Calculated properties

RhTi$_2$ (space group I4/mmm) by PBEsol → lattice constant a 3.033 Å, lattice constant c 9.686 Å; vs expt.: a = 3.078, c = 9.882 Å (MoSi2 type)
layered hexagonal (held flat) AlN with Zn on 16.7% of the cation sites and Ti on 16.7% of the cation sites, stress-free, one quasi-random Al32Zn8Ti8N48 cell by LDA (remark: not checked against measurements) → lattice constant a 3.322 Å, lattice constant c 4.196 Å
cation–anion codoped Pca2₁ Hf$_{0.5}$Zr$_{0.5}$O$_2$ (Ta on 3.12% of cation sites, N on 1.56% of anion sites), unstressed, disorder represented by a single Zr$_{16}$Hf$_{15}$TaO$_{63}$N quasirandom cell by LDA (remark: not checked against measurements) → lattice constant a 5.196 Å, lattice constant b 4.992 Å, lattice constant c 5.014 Å
perovskite (BaTiO$_3$)_8 containing 6 substitutional Zr at Ti positions, one quasi-random cell, stress-free, space group Cmc21, pseudocubic axes a ≤ b ≤ c by LDA (remark: not checked against measurements) → lattice constant a 4.092 Å, lattice constant b 4.092 Å, lattice constant c 4.123 Å, volume per formula unit 69.04 Å³, mean bond angle at the anions that join octahedra 171.4 degrees, largest deviation of a cell angle from 90° 0.1 degrees
wurtzite-structure Al$_{0.67}$Sc$_{0.33}$N with 8.33% of its cation sites occupied by Y, (0001) thin film under -3% biaxial strain, one quasirandom Al$_{28}$Sc$_{16}$Y$_4$N$_{48}$ supercell by r²SCAN+rVV10 (remark: not checked against measurements) → lattice constant a 3.227 Å, lattice constant c 5.205 Å
polar orthorhombic ZrO$_2$ (space group Pca2₁), (011) film, ε$_{xx}$ = ε$_{yy}$ = -2% by PBEsol (remark: not checked against measurements) → lattice constant a 5.152 Å, lattice constant b 5.058 Å, lattice constant c 5.062 Å
wurtzite-structure AlN with 33.3% of its cation sites occupied by In, (0001) thin film under -3% biaxial strain, one quasirandom Al$_{32}$In$_{16}$N$_{48}$ supercell by LDA (remark: not checked against measurements) → lattice constant a 3.123 Å, lattice constant c 5.294 Å
scandium-doped AlN, rocksalt phase, doping level 20.8% of cation sites, unstressed, disorder represented by a single Al$_{38}$Sc$_{10}$N$_{48}$ quasirandom cell by r2SCAN → lattice constant a 4.153 Å
Ge$_3$Rh$_5$ (space group Pbam), axis convention c < a < b by r2SCAN → lattice constant a 5.480 Å, lattice constant b 10.491 Å, lattice constant c 3.946 Å; vs expt.: a = 5.42, b = 10.32, c = 3.96 Å (cell quoted from ICSD 42776, on the paper's own axes)
B3-type Al$_{0.67}$Sc$_{0.33}$N:Ge with cation-site occupancies of 6.25% Ge and 2.08% compensating vacancies, unstressed, disorder represented by a single Al$_{28}$Sc$_{16}$Ge$_3$N$_{48}$ quasirandom cell by PBEsol (remark: not checked against measurements) → lattice constant a 4.544 Å
polar Pca2₁ phase of ZrO$_2$ with 3.12 cat.% Y and 3.12 cat.% Nb, unstressed, disorder represented by a single Zr$_{30}$YNbO$_{64}$ quasirandom cell by LDA (remark: not checked against measurements) → lattice constant a 5.216 Å, lattice constant b 5.020 Å, lattice constant c 5.035 Å
polar orthorhombic (Pca21) HfO2 with La on 12.5% of the cation sites and compensating vacancies on 3.12% of the O sites, with the dopants clustered on neighbouring sites, stress-free, Hf28La4O62 cell by r2SCAN (remark: not checked against measurements; the polar phase is strongly distorted) → lattice constant a 5.266 Å, lattice constant b 5.127 Å, lattice constant c 5.179 Å
polar orthorhombic HfO$_2$ with Ce substituting for 6.25% of the cations, (111) thin film under 0% biaxial strain, one quasirandom Hf$_{30}$Ce$_2$O$_{64}$ supercell by r2SCAN (remark: not checked against measurements) → lattice constant a 5.264 Å, lattice constant b 5.063 Å, lattice constant c 5.093 Å
polar orthorhombic (Pca21) HfO2 with Be on 3.12% of the cation sites and compensating vacancies on 1.56% of the O sites, (111) film at 0% biaxial strain, one quasi-random Hf31BeO63 cell by r2SCAN (remark: not checked against measurements) → lattice constant a 5.254 Å, lattice constant b 5.042 Å, lattice constant c 5.041 Å
wz-AlN:Mg,Si with 8.33% Mg and 8.33% Si as percentages of all cation sites, (0001) thin film under -1% biaxial strain, one quasirandom Al$_{40}$Mg$_4$Si$_4$N$_{48}$ supercell by r2SCAN (remark: not checked against measurements) → lattice constant a 3.082 Å, lattice constant c 5.018 Å
Zr2Ni2Sn (space group P4/mbm) by PBEsol (remark: the lattice has imaginary phonons at 295 K in one or more functionals) → lattice constant a 7.0304 Å, lattice constant c 3.3789 Å; vs expt.: a = 7.066, c = 3.414 Å (diffraction)
perovskite modification of BaZrO$_3$, coherently strained (111) film, biaxial ε$_∥$ = -2%, P$\bar{1}$ symmetry, referred to pseudocubic axes with c ≥ b ≥ a by LDA (remark: not checked against measurements) → lattice constant a 4.102 Å, lattice constant b 4.118 Å, lattice constant c 4.123 Å, volume per formula unit 69.59 Å³, mean bond angle at the anions that join octahedra 168.3 degrees, largest deviation of a cell angle from 90° 1.6 degrees
polar orthorhombic (Pca21) HfO2 with Cr on 6.25% of the cation sites and compensating vacancies on 1.56% of the O sites, stress-free, one quasi-random Hf30Cr2O63 cell by HSE06 (remark: not checked against measurements) → lattice constant a 5.240 Å, lattice constant b 5.026 Å, lattice constant c 5.048 Å
Cu$_2$LiSi (space group Fm$\bar{3}$m) by RPBE → lattice constant a 5.8246 Å; vs expt.: a = 5.776 Å (diffraction)
rutile TiO2 with 1 Al for Ti and 1 Ta for Ti in 8 formula units, lowest arrangement found, (110) film clamped to the lattice of MoO2, space group Cm, the ideal rutile cell's axes a ≤ b by PBEsol (remark: not checked against measurements; for one orientation of the dopants) → lattice constant a 4.740 Å, lattice constant b 4.740 Å, lattice constant c 2.773 Å, volume per formula unit 31.11 Å³, largest deviation of a cell angle from 90° 2.8 degrees
BaCu$_2$P$_4$ (space group Fddd), lattice parameters a < b < c by r2SCAN → lattice constant a 5.436 Å, lattice constant b 10.202 Å, lattice constant c 18.945 Å
layered hexagonal (held flat) ZnO, clamped to the wurtzite phase's (0001) plane at +2% biaxial strain by r2SCAN (remark: not checked against measurements) → lattice constant a 3.300 Å, lattice constant c 4.716 Å
layered hexagonal (held flat) GaN with Y on 16.7% of the cation sites, clamped to the wurtzite phase's (0001) plane at -2% biaxial strain, one quasi-random Ga40Y8N48 cell by r²SCAN+rVV10 (remark: not checked against measurements) → lattice constant a 3.219 Å, lattice constant c 5.651 Å
polar orthorhombic Hf$_{0.5}$Zr$_{0.5}$O$_2$ with Ce substituting for 25% of the cations, unstressed, disorder represented by a single Hf$_{12}$Zr$_{12}$Ce$_8$O$_{64}$ quasirandom cell by HSE06 (remark: not checked against measurements; the polar phase is strongly distorted) → lattice constant a 5.325 Å, lattice constant b 5.152 Å, lattice constant c 5.176 Å
h-BN-like Al$_{0.75}$Sc$_{0.25}$N with 12.5% Zr and 4.17% compensating vacancies on the cation sublattice, constrained to be planar, unstressed, disorder represented by a single Al$_{28}$Sc$_{12}$Zr$_6$N$_{48}$ quasirandom cell by LDA (remark: not checked against measurements) → lattice constant a 3.438 Å, lattice constant c 4.299 Å
coherent rutile TiO$_2$/GeO$_2$ multilayer with periodic (100) stacking, 1 and 1 cation planes in turn, stress-free, space group Cmmm, the ideal rutile cell's axes by LDA (remark: not checked against measurements) → lattice constant a 4.495 Å, lattice constant b 4.495 Å, lattice constant c 2.871 Å, volume per formula unit 29.00 Å³, largest deviation of a cell angle from 90° 0.2 degrees
layered h-GaN (constrained flat) with 25% Sc on the cation sublattice and the dopants successively filling adjacent c-planes, Ga$_{36}$Sc$_{12}$N$_{48}$ periodic cell, no epitaxial constraint, relaxed lattice by LDA → lattice constant a 3.420 Å, lattice constant c 4.429 Å
polar orthorhombic (Pca21) ZrO2 with Se on 6.25% of the anion sites, stress-free, Zr32O60Se4 cell by r²SCAN+rVV10 (remark: not checked against measurements) → lattice constant a 5.346 Å, lattice constant b 5.137 Å, lattice constant c 5.179 Å
random wurtzite Ga0.75Sc0.25N alloy by r2SCAN → lattice constant a 3.273 Å, lattice constant c 5.207 Å, mean Ga-N bond length 1.960 Å, mean N-Sc bond length 2.078 Å
wurtzite GaN with Zn on 16.7% of the cation sites and Si on 16.7% of the cation sites, (0001) film at 0% biaxial strain, one quasi-random Ga32Zn8Si8N48 cell by PBEsol (remark: not checked against measurements) → lattice constant a 3.153 Å, lattice constant c 5.138 Å
C (space group Fd$\bar{3}$m), held under 2 GPa of isotropic tension by r2SCAN → lattice constant a 3.564 Å; vs expt.: C (diamond, Fd-3m) at ambient pressure: a = 3.56 Å (298 K)
rocksalt-structured Al$_{0.67}$Sc$_{0.33}$N with substitutional Si (18.8% of cation sites) and charge-compensating cation vacancies (6.25% of cation sites), unstressed, disorder represented by a single Al$_{20}$Sc$_{16}$Si$_9$N$_{48}$ quasirandom cell by r2SCAN (remark: not checked against measurements) → lattice constant a 4.224 Å